Calculations on BiLa₄SbO₄ (space group Cmmm) with MS-PBEl yield an average DOS within approximately ±0.4 eV of the Fermi level of 0.165 states/eV per atom.

Calculations on intermetallic BaCdCu₂Zn (space group F222) with BEEF-vdW yield an average DOS within approximately ±0.4 eV of the Fermi level of 0.519 states/eV per atom.

With HISS, we obtain for tungsten diboride (WB₂) (space group Cmmm) an average DOS within approximately ±0.4 eV of the Fermi level of 0.356 states/eV per atom.

Calculations on the strontium molybdenum tungsten oxide Sr₂MoWO₆ (space group P1̄) with HISS (remark: doubtful: this method may have relaxed the cell to another structure than the given one) yield an average DOS within approximately ±0.4 eV of the Fermi level of 0.162 states/eV per atom.

With HSE06, we obtain for intermetallic BaCuSn₃ (space group I4mm) (remark: doubtful) an average DOS within approximately ±0.4 eV of the Fermi level of 0.193 states/eV per atom.

With SCAN+rVV10, we obtain for TaNbRu3 (space group Cmcm) an average DOS within approximately ±0.4 eV of the Fermi level of 0.601 states/eV per atom and an enthalpy of mixing ΔH_mix from the I4/mmm end members Ta₂Ru₃ and Nb₂Ru₃ of -0.411 meV/atom.

Experiment gives LaFeO3 (orthorhombic perovskite, Pnma) an ordered moment of 4.6 μB (for Fe). With MS-PBEl, we obtain for cubic LaFeO3 (space group Pm-3m) an average DOS within approximately ±0.4 eV of the Fermi level of 0.426 states/eV per atom, a degree of spin polarisation around EF of -53.19 % and a largest local spin magnetic moment μ_spin of 3.213 μ_B.

Calculations on intermetallic Mg₂Lu₃In (space group P3̄m1) with LDA yield an average DOS within approximately ±0.4 eV of the Fermi level of 0.791 states/eV per atom.

Calculations on the platinum silicide PtSi₂ (space group Fm3̄m) with AM05 yield an average DOS within approximately ±0.4 eV of the Fermi level of 0.306 states/eV per atom.

With GFN1-xTB (tight binding), we obtain for Ge₁₃C (space group I4̄m2) an average DOS within approximately ±0.4 eV of the Fermi level of 0.096 states/eV per atom.

With PBEsol, we obtain for intermetallic LaPd₅Sn₂ (space group I4/mmm) an average DOS within approximately ±0.4 eV of the Fermi level of 0.356 states/eV per atom, a shear modulus (VRH average) of 32.08 GPa, a Hill-averaged Young's modulus of 89.00 GPa, a highest zone-center phonon frequency of the computed cell of 189.3 cm-1, a ν_VRH of 0.387 and a polycrystalline longitudinal sound velocity of 4.073 km s⁻¹.

With OFR2, we obtain for Zr6PtBi2 (space group P-62m) an average DOS within approximately ±0.4 eV of the Fermi level of 0.721 states/eV per atom.

With LDA, we obtain for CaPdAu4 (space group Amm2) an average DOS within approximately ±0.4 eV of the Fermi level of 0.282 states/eV per atom.

Calculations on the lanthanum manganese aluminum carbide LaMn₂Al₂C (space group P4/mmm) with LDA (remark: doubtful: the result may owe much to the strain of another method's geometry) yield an average DOS within approximately ±0.4 eV of the Fermi level of 0.646 states/eV per atom, a degree of spin polarisation around EF of -14.68 % and a largest local spin magnetic moment μ_spin of 0.999 μ_B.

Calculations on HfAgGa (space group Amm2) with HSE06 yield an average DOS within approximately ±0.4 eV of the Fermi level of 0.422 states/eV per atom and a highest zone-center phonon frequency of the computed cell of 219.2 cm-1.

With HISS, we obtain for Hf2AlC (space group C2/m) an average DOS within approximately ±0.4 eV of the Fermi level of 0.217 states/eV per atom.

With LDA, we obtain for Ni2PdCu3P6 (space group R-3) an average DOS within approximately ±0.4 eV of the Fermi level of 0.380 states/eV per atom.

Calculations on the hafnium tantalum tungsten silicide Hf₄TaW₃Si₄ (space group I4̄2m) ((001) biaxial strain, ε∥ = -2.25%, ε⊥ = 0) with LDA (remark: doubtful) yield an average DOS within approximately ±0.4 eV of the Fermi level of 0.455 states/eV per atom.

Calculations on intermetallic TaV₃Nb₂Ru₂ (space group Fmmm) with LDA yield an average DOS within approximately ±0.4 eV of the Fermi level of 0.699 states/eV per atom.

Calculations on PbSnCd₂Ge₂P₂As₂ (space group P1) with AM05 yield an average DOS within approximately ±0.4 eV of the Fermi level of 0.143 states/eV per atom.

Calculations on TiCrSe2 (space group P-31m) with TM (remark: doubtful) yield an average DOS within approximately ±0.4 eV of the Fermi level of 0.685 states/eV per atom, a degree of spin polarisation around EF of -9.59 % and a largest local spin magnetic moment μ_spin of 3.381 μ_B.

Calculations on intermetallic Zr₃Ti₂Ag (space group P4/mmm) with HISS yield an average DOS within approximately ±0.4 eV of the Fermi level of 0.766 states/eV per atom.

Calculations on the yttrium niobium oxide Y₆NbO₁₂ (space group R3̄) with r2SCAN yield an average DOS within approximately ±0.4 eV of the Fermi level of 0.567 states/eV per atom.

With SOGGA, we obtain for intermetallic TiFeIrIn (space group F4̄3m) an average DOS within approximately ±0.4 eV of the Fermi level of 0.461 states/eV per atom.

Calculations on LaYSc2Au4Ga4 (space group C2/m) with HSE06 yield an average DOS within approximately ±0.4 eV of the Fermi level of 0.343 states/eV per atom and an enthalpy of mixing ΔH_mix from the P3̄m1 end members YScAu₂Ga₂ and LaScAu₂Ga₂ of 9.544 meV/atom.

With HSE06, we obtain for the manganese gold sulfide MnAu₃S₄ (space group I4̄2m) an average DOS within approximately ±0.4 eV of the Fermi level of 0.548 states/eV per atom, a degree of spin polarisation around EF of 13.42 % and a largest local spin magnetic moment μ_spin of 4.254 μ_B.

With r2SCAN, we obtain for intermetallic Pt₂Pd₃Li (space group P4/mmm) an average DOS within approximately ±0.4 eV of the Fermi level of 1.111 states/eV per atom and a highest zone-center phonon frequency of the computed cell of 431.4 cm-1.

Calculations on intermetallic Nb₆PdPt (space group Pm3̄) with LDA yield an average DOS within approximately ±0.4 eV of the Fermi level of 1.063 states/eV per atom and an enthalpy of mixing ΔH_mix from the Pm3̄n end members Nb₃Pt and Nb₃Pd of -1.888 meV/atom.

With r2SCAN, we obtain for the titanium tungsten aluminum carbide TiW₅Al₂C₄ (space group P3m1) an average DOS within approximately ±0.4 eV of the Fermi level of 0.577 states/eV per atom.

Calculations on intermetallic Co₂CuAl₂ (space group Cm) with HSE06 yield an average DOS within approximately ±0.4 eV of the Fermi level of 0.258 states/eV per atom, a degree of spin polarisation around EF of -1.61 % and a largest local spin magnetic moment μ_spin of 1.898 μ_B.

Calculations on the strontium cobalt palladium nitride Sr₂CoPdN (space group P4/mmm) with SG4 yield an average DOS within approximately ±0.4 eV of the Fermi level of 0.470 states/eV per atom.

With EV93, we obtain for NiBaSO (space group Cmcm) an average DOS within approximately ±0.4 eV of the Fermi level of 0.678 states/eV per atom.